Q: What does SCAN give for LiScPdGe (P4/nmm, no. 129) (remark: doubtful)?
A: The mean density of states in a window of roughly ±0.4 eV centred on E$_F$ is 0.415 states/eV per atom.

Q: What does HSE06 give for MnRh$_2$Ge$_4$ (P4/mmm, no. 123)?
A: The mean density of states in a window of roughly ±0.4 eV centred on E$_F$ is 0.249 states/eV per atom.

Q: What does r2SCAN give for CoNi$_3$Si$_8$ (Cmmm, no. 65) (+2.25% (010) biaxial strain, out-of-plane dimension fixed)?
A: The mean density of states in a window of roughly ±0.4 eV centred on E$_F$ is 0.191 states/eV per atom and the avg. in-plane stress (+ = tension) is 7.464 GPa.

Task: estimate the r2SCAN result for Ga$_8$Si$_3$GeO$_4$ (C2, no. 5) ((100) biaxial strain, ε = -1.5%).
Answer: mean density of states in a window of roughly ±0.4 eV centred on E$_F$ 0.073 states/eV per atom, E$_{strained}$ − E$_{unstrained}$ 4.393 meV atom⁻¹ and avg. in-plane stress (+ = tension) -2.812 GPa

Task: estimate the r2SCAN+rVV10 result for Ta$_2$VSnSe$_8$ (P3m1, no. 156).
Answer: mean density of states in a window of roughly ±0.4 eV centred on E$_F$ 0.443 states/eV per atom, degree of spin polarisation around E$_F$ 34.61 % and maximum local spin moment 1.467 Bohr magnetons

Task: estimate the r2SCAN result for Fe$_{14}$CoCd (Cmmm, no. 65).
Answer: mean density of states in a window of roughly ±0.4 eV centred on E$_F$ 0.627 states/eV per atom, degree of spin polarisation around E$_F$ -59.94 % and maximum local spin moment 2.789 Bohr magnetons

Task: estimate the LDA result for Ag$_2$Sn$_3$Pb (Pn-3m, no. 224) (using the Cu$_2$Sn$_3$Pb cell parameters) (remark: doubtful).
Answer: mean density of states in a window of roughly ±0.4 eV centred on E$_F$ 0.534 states/eV per atom

Task: estimate the r2SCAN result for U$_2$Cu$_4$Bi$_5$ (I4/mmm, no. 139) (remark: not the ground state).
Answer: mean density of states in a window of roughly ±0.4 eV centred on E$_F$ 0.708 states/eV per atom, degree of spin polarisation around E$_F$ 52.82 % and maximum local spin moment 2.576 Bohr magnetons

Task: estimate the PBEsol result for double perovskite La2ZnIrO6 (at 7.5 GPa).
Answer: mean density of states in a window of roughly ±0.4 eV centred on E$_F$ 0.525 states/eV per atom, degree of spin polarisation around E$_F$ -27.77 % and maximum local spin moment 0.499 Bohr magnetons
Experiment gives La2ZnIrO6 (monoclinic double perovskite, P21/c) at ambient pressure an ordered moment of 0.87 μB (for Ir, 1.8 K, neutron powder diffraction).

Task: estimate the LDA result for Ba$_2$ScBiO$_6$ (P4/mmm, no. 123) (P4/mmm site ordering, fraction of unlike pairs = 33%).
Answer: mean density of states in a window of roughly ±0.4 eV centred on E$_F$ 0.213 states/eV per atom

Q: What does r2SCAN give for Ta$_{15}$Ru (Pm-3m, no. 221) (external pressure of 5 GPa)?
A: The mean density of states in a window of roughly ±0.4 eV centred on E$_F$ is 1.099 states/eV per atom.

Task: estimate the TM result for Co$_9$ZnGa$_2$ (P4/mmm, no. 123) ((001) biaxial strain, ε = -4.5%) (remark: doubtful: the cells may be in different spin or electronic states, so their differences needn't come from the stated change).
Answer: mean density of states in a window of roughly ±0.4 eV centred on E$_F$ 1.228 states/eV per atom and degree of spin polarisation around E$_F$ -77.12 %

Task: estimate the LDA result for Mg$_5$Ag$_6$Pb (Immm, no. 71).
Answer: mean density of states in a window of roughly ±0.4 eV centred on E$_F$ 0.279 states/eV per atom

Q: What does LDA give for HfZrTiWS8 (P2/m)?
A: The mean density of states in a window of roughly ±0.4 eV centred on E$_F$ is 0.390 states/eV per atom.

Task: estimate the HSE06 result for Sn7Si2C3 (P3m1) (at 4 GPa).
Answer: mean density of states in a window of roughly ±0.4 eV centred on E$_F$ 0.312 states/eV per atom

Task: estimate the r2SCAN+rVV10 result for Cs2CoF5 (P4/mmm).
Answer: mean density of states in a window of roughly ±0.4 eV centred on E$_F$ 0.354 states/eV per atom and maximum local spin moment 3.142 Bohr magnetons

Task: estimate the AM05 result for Si$_5$S$_6$ (C2/m, no. 12) (under uniaxial strain of -1.6% in the [100] direction).
Answer: mean density of states in a window of roughly ±0.4 eV centred on E$_F$ 0.294 states/eV per atom

Task: estimate the r2SCAN result for VCrPt$_{14}$ (Imm2, no. 44).
Answer: mean density of states in a window of roughly ±0.4 eV centred on E$_F$ 1.281 states/eV per atom, degree of spin polarisation around E$_F$ 22.91 % and maximum local spin moment 3.457 Bohr magnetons

Task: estimate the rVV10 result for HfVSn2S8 (P3m1) (spins ferromagnetic).
Answer: mean density of states in a window of roughly ±0.4 eV centred on E$_F$ 0.269 states/eV per atom, degree of spin polarisation around E$_F$ 79.10 % and maximum local spin moment 1.216 Bohr magnetons

Q: What does AM05 give for Pd$_3$NiSn$_2$Sb$_6$ (R-3, no. 148) (using the Pd$_3$AuSn$_2$Sb$_6$ cell parameters)?
A: The mean density of states in a window of roughly ±0.4 eV centred on E$_F$ is 0.465 states/eV per atom.

Task: estimate the BEEF-vdW result for Ta$_6$O (C2/m, no. 12) (external pressure of 9 GPa).
Answer: mean density of states in a window of roughly ±0.4 eV centred on E$_F$ 0.636 states/eV per atom

Q: What does r2SCAN give for CrAu6In (P4/mmm) (no spin)?
A: The mean density of states in a window of roughly ±0.4 eV centred on E$_F$ is 0.843 states/eV per atom and the energy referenced to the state obtained from a ferromagnetic (FM) initial guess is 2605 meV per Cr atom.

Q: What does r2SCAN give for Fe$_2$Se$_3$ (iron(III) selenide) (R-3, no. 148) (spins antiparallel between neighbouring (10-10) planes)?
A: The mean density of states in a window of roughly ±0.4 eV centred on E$_F$ is 0.643 states/eV per atom and the maximum local spin moment is 2.750 Bohr magnetons.

Task: estimate the r2SCAN result for NiBi2O6 (P42/mnm) (spins ferromagnetic).
Answer: mean density of states in a window of roughly ±0.4 eV centred on E$_F$ 0.320 states/eV per atom, degree of spin polarisation around E$_F$ -3.87 % and maximum local spin moment 1.597 Bohr magnetons

Q: What does r2SCAN give for W$_2$Pt$_4$CuNi (P4/nmm, no. 129)?
A: The mean density of states in a window of roughly ±0.4 eV centred on E$_F$ is 0.630 states/eV per atom.

Q: What does PBEsol give for Pt3Cu2Al (Cmmm)?
A: The mean density of states in a window of roughly ±0.4 eV centred on E$_F$ is 0.375 states/eV per atom, the arithmetic mean of the Voigt and Reuss shear moduli is 75.35 GPa, the Hill-averaged Young's modulus is 202.9 GPa, the ν$_H$ is 0.346, the aggregate compressional wave velocity V$_P$ is 4.598 km s⁻¹ and the transverse elastic wave velocity in the polycrystal is 2.228 km s⁻¹.

Q: What does r2SCAN give for AuCdSb (P213)?
A: The mean density of states in a window of roughly ±0.4 eV centred on E$_F$ is 0.387 states/eV per atom.

Task: estimate the EV93 result for Fe3Ru2Pt4Ni3 (P2/m) (remark: not the ground state).
Answer: mean density of states in a window of roughly ±0.4 eV centred on E$_F$ 1.026 states/eV per atom, degree of spin polarisation around E$_F$ 3.08 % and maximum local spin moment 3.033 Bohr magnetons

Q: What does BLYP give for InNi$_4$ (Immm, no. 71) (moments aligned ferromagnetically)?
A: The mean density of states in a window of roughly ±0.4 eV centred on E$_F$ is 1.240 states/eV per atom, the degree of spin polarisation around E$_F$ is -35.63 % and the maximum local spin moment is 0.456 Bohr magnetons.

Q: What does LDA (VWN) give for UPd2Si2 (I4/mmm)?
A: The mean density of states in a window of roughly ±0.4 eV centred on E$_F$ is 1.551 states/eV per atom and the maximum local spin moment is 1.807 Bohr magnetons.
Experiment gives UPd2Si2 (I4/mmm) an ordered moment of 2.2 μB (for U, give or take 0.1, at 5 K, by neutron diffraction, on a single crystal).

Task: estimate the GFN1-xTB (tight binding) result for NbW$_2$MoSe$_8$ (Imm2, no. 44).
Answer: mean density of states in a window of roughly ±0.4 eV centred on E$_F$ 0.482 states/eV per atom

Task: estimate the r2SCAN+rVV10 result for V$_3$Ni$_2$ (C2/c, no. 15).
Answer: mean density of states in a window of roughly ±0.4 eV centred on E$_F$ 1.142 states/eV per atom